In2Au2Sn in P-3m1, (0001) surface, 12.8 Å film | vdW-DF3-opt2 (remark: doubtful) | vacuum work function: 4.24 eV
HfTiNbSn in No. 99, (110) facet, 12.3 Å thin film | HSE06 hybrid DFT | N(E) within ~0.2 eV of E_F: 0.657 states/eV per atom
Mg₃Y₄Ir in No. 123, neutral vacancy on the Ir sublattice (VIr), cell size N_atoms = 32 | HSE06 hybrid DFT | N(E) within ~0.4 eV of E_F: 0.693 states/eV per atom
ordered Sn₀.₃₇₅Ge₀.₃₇₅Si₀.₂₅ in No. 6, P substitutional on Sn (PSn) (next to 2 Ge, 1 Si and 1 Sn), 1 of 12 replaced | HSE06 hybrid DFT | N(E) within ~0.4 eV of E_F: 0.149 states/eV per atom
Pt2Ni5Ga2 in C2/m, (100) surface, 10.5 Å film | HSE06 hybrid DFT | vacuum work function: 4.55 eV
half-Heusler MgNiSb | optB88-vdW | N(E) within ~0.4 eV of E_F: 0.493 states/eV per atom
TaNb6MoC4 in P3m1, neutral Nb vacancy (site 5 of 6), 48-atom cell | DFT (PBEsol) | N(E) within ~0.4 eV of E_F: 0.491 states/eV per atom
Rh₈Cu in No. 139, (110) facet, 11.3 Å thin film | r2SCAN meta-GGA | N(E) within ~0.2 eV of E_F: 1.603 states/eV per atom
MgYCu₂ in No. 225, (110) facet, 4.6 Å thin film | r2SCAN+D3(BJ)+SOC | surface energy per unit area: 1.36 J m-2
SrPbSe₂ in No. 123 | DFT (PBEsol) | C13: 14.51 GPa | C33: 122.0 GPa | C44: 15.28 GPa | ν_H: 0.269 | longitudinal acoustic velocity (polycrystalline average): 3.646 km s⁻¹ | polycrystalline shear wave velocity: 2.050 km s⁻¹
InFe₃Ir₄O₁₄ in No. 166 | r2SCAN meta-GGA (remark: not the ground state; doubtful) | longitudinal acoustic velocity (polycrystalline average): 6.041 km s⁻¹ | polycrystalline shear wave velocity: 3.083 km s⁻¹ | elastic Debye temperature θ_D: 467.2 K
SrMg3Ag2 in P6/mmm | DFT-LDA | N(E) within ~0.4 eV of E_F: 0.510 states/eV per atom
SnGe₅SeTe₅ in No. 1, Au substitutional on Ge (AuGe) (site 4 of 5), 1 of 10 replaced | HSE06 hybrid DFT (remark: doubtful: this method may have relaxed the cell to another structure than the given one) | substitution energy E_sub: 0.36 eV
MgNi₂In, (101̄0)-oriented slab, around 11 Å in thickness, indices relative to the ordered structure's axes, outermost In exchanged for Ga | DFT-LDA | vacuum work function: 4.63 eV
Hf₂AgZn₂ in No. 127 | optB88-vdW | N(E) within ~0.2 eV of E_F: 0.641 states/eV per atom
NbPd₆Cu in No. 123, Fe substitutional on Cu (FeCu), 1 of 4 replaced | r2SCAN meta-GGA | substitution energy E_sub: -0.23 eV
Zr₃S₂Se₃Te in No. 8, 2D slab, thickness 1 layer | r2SCAN+D3(BJ) | VBM depth below vacuum: 5.44 eV
BaTi₄S₈ in No. 166 | r2SCAN+D3(BJ)-ATM | formation energy per atom: -1.81 eV per atom
CaPtN in No. 131, neutral vacancy on the N sublattice (VN), cell size N_atoms = 24 | rSCAN | N(E) within ~0.4 eV of E_F: 0.277 states/eV per atom
MgCuP in No. 186, (112̄0) facet, 9.9 Å thin film | r2SCAN+rVV10 (remark: doubtful: the cells may differ in a second way, such as a distortion that only some of them made, so their differences needn't come from the stated change) | surface energy per unit area: 1.02 J m-2
ZrCo₂Zn in No. 123, Hg substitutional on Zn (HgZn), 1 of 8 replaced | BEEF-vdW (remark: doubtful: it includes the strain energy of another functional's geometry) | substitution energy E_sub: 1.28 eV
La₂Fe₂GeSi in No. 99, Sn substitutional on Si (SnSi), 1 of 4 replaced | r2SCAN meta-GGA | lattice parameter along the a axis: 4.184 angstrom | c-axis lattice parameter: 7.157 angstrom | ⟨d⟩ from the doped site to its 4 NNs: 2.584 angstrom | ΔV_atom/V_atom: 2.459 %
SrI2-type EuI₂, (010) facet, 14.8 Å thin film | HSE06 hybrid DFT | VBM depth below vacuum: 6.21 eV
In5Ga3Se5S3 in P3m1, neutral Ga vacancy (site 1 of 3), 48-atom cell | r2SCAN meta-GGA (remark: doubtful: the moment doesn't fit the electron count, so bands are partly filled on this k-mesh) | net spin magnetisation per cell: 0.625 Bohr magnetons | max. atomic spin moment m_s: 0.053 Bohr magnetons
VPt₇ in No. 139 | MEAM (force field) (remark: without LO-TO splitting) | highest phonon wavenumber at q = 0 (without LO–TO splitting): 282 cm^-1
MgAl₂GeN₄ in No. 121, (100) facet, 4.5 Å thin film | HSE06 hybrid DFT | E_vac − E_CBM: 6.09 eV
Zn3Ta2O8 in C2/c, H substituting for O (site 3 of 4), 1 in 16 | DSH | calculated largest energy gap near the Fermi level: 3.945 eV | calculated ε(lowest unoccupied) − ε(highest occupied): 2.311 eV | net spin magnetisation per cell: 1 Bohr magnetons | max. atomic spin moment m_s: 0.418 Bohr magnetons; vs observed: undoped Zn3Ta2O8 (C2/c): band gap 4.5 eV (powder, UV-Vis diffuse reflectance)
Sn₂Si₅Ge₇ in No. 1 | GW (G₀W₀@r2SCAN) | calculated largest energy gap near the Fermi level: 0.837 eV | calculated ε(lowest unoccupied) − ε(highest occupied): 0.837 eV
BaGdO2 in R-3m | r2SCAN meta-GGA | net magnetization: 1.75 Bohr magnetons per atom
TaVN in No. 156, neutral vacancy on the vanadium sublattice (v(V)), cell size N_atoms = 27 | OFR2 | N(E) within ~0.4 eV of E_F: 0.516 states/eV per atom
IrNi₈ in No. 139, neutral Ir-on-Ni antisite defect (IrNi) (next to 1 Ir and 11 Ni), supercell size: 27 atoms, chemical potential limit: Ni-rich | DFT (PBEsol) | defect formation enthalpy ΔH_f: 0.06 eV
HfTa₂Nb₃C₆ in No. 156, N substitutional on C (NC) (site 5 of 6), 1 of 24 replaced | BEEF-vdW | N(E) within ~0.4 eV of E_F: 0.312 states/eV per atom